formula; symmetry; case; method; remark; result; experiment
PbSnSi2Te6; P312; -; r2SCAN meta-GGA; doubtful: it includes the strain energy of another functional's geometry; formation energy from the elements -0.22 eV per atom; -
LaRu2Si2N; I4/mmm; -; HSE12s; -; atomic volume 15.7 Å^3/atom; -
LT-Mo2ZrO8; -; +1% uniaxial strain along [001]; DFT (PBEsol); -; ε(0) 12.5; -
Ga2NP; P-4m2; -; HSE06 hybrid DFT; -; calculated band gap E_g 1.38 eV; -
LaRuGe3; I4mm; -; DFT (PBEsol); -; atomic volume 19.5 Å^3/atom; -
CoMn3B2; Fmm2; -; r2SCAN meta-GGA; -; atomic volume 9.2 Å^3/atom; -
TaRh2; Cmcm; -2.4% biaxial strain in the (010) plane; r2SCAN meta-GGA; -; "distance from Ta to its farthest first-shell neighbor 3.104 Å; perpendicular strain ε_⊥ along the (010) normal 2.796 %"; -
Sn2LaNaO6; R3; -; DFT (PBEsol); -; formation energy from the elements -2.17 eV per atom; -
SnAl2SrSi; I4mm; -; DFT (PBEsol); -; "lowest zone-center optical phonon frequency (negative if imaginary) 91.41 cm⁻¹; ab-plane electron-phonon resistivity at 300 K 33.27 μΩ cm; phonon contribution to the c-axis resistivity at 300 K 36.24 μΩ cm; λ 0.566; conduction-electron mean free path at 300 K 6.400 nm"; -
CTe2; Pa-3; at 1.5 GPa; rVV10; -; atomic volume 31.5 Å^3/atom; -
zincblende GeC; -; -; AFQMC; -; cohesive energy (E_coh) 5.463 eV per atom; -
Ca2BN2Br; R-3m; -; r2SCAN meta-GGA; -; formation energy from the elements -1.70 eV per atom; -
SnGe2Si6C; Cm; -; TASK; -; hole eff. mass (directional harmonic avg.) 0.196 m₀; -
CdRbK3As2; R3m; -; r2SCAN meta-GGA; -; formation energy from the elements -0.54 eV per atom; -
AuLuOS; Cmme; -; MACE-MPA-0+D3(BJ) (machine-learned potential); -; atomic volume 15.9 Å^3/atom; -
In2SrI4; C2/m; -2.4% biaxial strain in the (010) plane; DFT-LDA; -; calculated minimum direct energy gap 2.238 eV; -
WO3; P4/nmm; -2.4% biaxial strain in the (100) plane; rev-vdW-DF2; -; atomic volume 13.5 Å^3/atom; unstrained WO3 (P4/nmm): volume = 13.83 Å³/atom (diffraction)
half-Heusler SnCoTa; -; -; DFT (PBEsol); -; formation energy from the elements -0.34 eV per atom; -
wolframite-type TaScO4; -; -0.75% biaxial strain in the (010) plane; HSE12s; -; calculated band gap E_g 6.22 eV; -
Mg2GeO4; Fd-3m; +3% uniaxial strain along [001], other dimensions held; r2SCAN meta-GGA; -; lowest zone-center optical phonon frequency (negative if imaginary) 196.5 cm⁻¹; -
MgGeO3; P2_1/m; -; r²SCAN+D3(BJ); -; electron effective mass m* 0.38 m₀; -
Al3BN2P2; P-4m2; -; DFT (PBEsol); -; Debye temperature derived from elastic moduli 776.6 K; -
AlCo2FeC; P4/mmm; -; r²SCAN+SOC; -; net magnetic moment μ 0.79 μB/atom; -
BaSiF6; Fm-3m; +4.5% biaxial strain in the (001) plane, other dimensions held; vdW-DF-cx; -; "strain energy 27.72 meV/atom; mean biaxial stress (tension positive) 4.181 GPa"; -
V2MgS6; C2/m; +1.5% biaxial strain in the (001) plane; r2SCAN meta-GGA; -; "a-axis lattice constant 11.98 Å; unit-cell parameter b 4.257 Å; unit-cell parameter c 8.437 Å; crystallographic density D_x 2.503 g/cm^3; mean NN distance 2.197 Å; distance from sulfur to the closest atom in its first coordination shell 2.069 Å"; -
PbCoRuO6; P312; at 8 GPa; optB88-vdW; doubtful; atomic volume 11.6 Å^3/atom; -
Si4Ge3Sn; R3m; -; HSE12; -; atomic volume 22.6 Å^3/atom; -
CdSr2O3; Immm; -; MACE-MPA-0 (machine-learned potential); -; atomic volume 16.1 Å^3/atom; -
Cd2Be2STe3; Pmm2; on the lattice of Be2Hg2STe3; HISS; -; calculated minimum direct energy gap 2.285 eV; -
InScY2N4; P4mm; +2% biaxial strain in the (001) plane; PET-MAD-S 1.6 (machine-learned potential); -; atomic volume 13.8 Å^3/atom; -
ZnAuPd; I4mm; -; MS-PBEl; -; "D(E) averaged from about 0.2 eV below to about 0.2 eV above E_F 0.271 states/eV per atom; average band velocity magnitude at E_F 9.551 10⁵ m/s"; -
cadmoselite (CdSe); -; -2.25% uniaxial strain along [11-20]; optB86b-vdW; -; "strain energy 1.767 meV/atom; uniaxial stress (tension positive) -0.858 GPa"; -